Simulation summary

## V5Pd [P4/mmm, tetragonal]
DFT-PBEsol results
calculated band gap: 0.00 eV

## AlS [I4/mmm, tetragonal]
DFT-PBEsol results
calculated band gap: 0.41 eV

## PtMn4 [I4/m, tetragonal]
PET-OMat-S (machine-learned potential) results
remark: not the ground state
shear modulus (Hill average): 74.35 GPa
Young's modulus (Hill average): 198.9 GPa
elastic constant C11: 277.1 GPa
elastic constant C12: 140.6 GPa
elastic constant C13: 179.1 GPa
elastic constant C33: 293.1 GPa

## NbIr3 [Pm-3m, cubic]
DFT-PBEsol results
energy of formation: -0.62 eV per atom

## roquesite (CuInS2)
hybrid DFT (HSE06) results
calculated band gap: 1.23 eV
measured: band gap = 1.53 eV (chalcopyrite, single crystal, 300 K, spectroscopic ellipsometry)

## In2SeS, sheet, two layers, turned 180°, S over Se
rev-vdW-DF2 results
binding energy of the two layers: 0.152 J/m²

## YLuGe2 [Pbcm, orthorhombic], 2/2 superlattice
N12 results
density of states within about 0.4 eV of the Fermi level: 0.474 states/eV per atom

## L10 VIr
vdW-DF-C09 results
calculated band gap: 0.00 eV

## TaWS4 [R3m, rhombohedral], 2/2 superlattice
rVV10 results
volume: 19.2 Å³ per atom

## Nb2Mo2C3 [R3m, rhombohedral], 4/4 superlattice
hybrid DFT (HSE06) results
energy of formation: -0.35 eV per atom

## Ba6SnGeO2 [P4/mmm, tetragonal], 1/1 superlattice
SevenNet-l3i5 (machine-learned potential) results
volume: 33.1 Å³ per atom

## CoPdSi2 [P2_1/m, monoclinic], 1/1 superlattice
DFT-PBEsol results
energy of formation: -0.63 eV per atom

## Si2SnGe [P-4m2, tetragonal], 1/1 superlattice
MACE-MPA-0 (machine-learned potential) results
bulk modulus: 70 GPa

## Er2BiSe [R-3m]
DFT (r2SCAN) results
remark: doubtful: the cells may be in different spin or electronic states, so their differences needn't come from the stated change
density of states within about 0.4 eV of the Fermi level: 2.036 states/eV per atom
spin polarisation near the Fermi level: -89.02 %
largest spin moment on one atom: 2.699 μB

## RhLi2Ga [P2_1/m, monoclinic]
DFT-PBEsol results
volume: 13.7 Å³ per atom
measured: RhLi2Ga (F-43m): volume = 13.72 Å³/atom (diffraction)

## GeSe2 [I-42d, tetragonal]
hybrid DFT (HSE06) results
volume: 28.5 Å³ per atom

## WPtRhCo [Pma2, orthorhombic], 2/2 superlattice
r²SCAN+rVV10 results
remark: doubtful: it includes the strain energy of another functional's geometry
energy of formation: -0.15 eV per atom

## CsSrSb [P4/nmm, tetragonal]
hybrid DFT (HSE06) results
volume: 48.4 Å³ per atom

## GePoTe [P21/m]
r²SCAN+rVV10 results
remark: doubtful: it includes the strain energy of another functional's geometry
energy of formation: 0.08 eV per atom

## Pd2CuNiIn4Bi2 [P3m1, trigonal], 1/1 superlattice
MACE-MPA-0 (machine-learned potential) results
shear modulus (Hill average): 17.85 GPa
Young's modulus (Hill average): 49.30 GPa
elastic constant C11: 98.22 GPa
elastic constant C12: 64.03 GPa
elastic constant C13: 54.90 GPa
elastic constant C33: 82.61 GPa

## MgLaNdCoCd [Pmmm, orthorhombic], 1/1 superlattice
PET-OMat-S (machine-learned potential) results
shear modulus (Hill average): 15.57 GPa
Young's modulus (Hill average): 41.52 GPa
highest zone-centre vibration of the computed cell: 345.9 cm⁻¹
Poisson's ratio (Hill average): 0.333
longitudinal speed of sound in a polycrystal: 3.296 km/s
transverse speed of sound in a polycrystal: 1.649 km/s

## MgCdScN [P2/m, monoclinic], 1/1 superlattice
OFR2 results
remark: doubtful: it includes the strain energy of another functional's geometry
energy of formation: -0.08 eV per atom

## Fe3Ni3C2 [P312, trigonal], 2/2 superlattice
DFT-PBEsol results
net moment: 0.69 μB per atom

## Ti10VCr [P-62m, hexagonal], 2/2 superlattice
DFT-PBEsol results
energy of formation: 0.11 eV per atom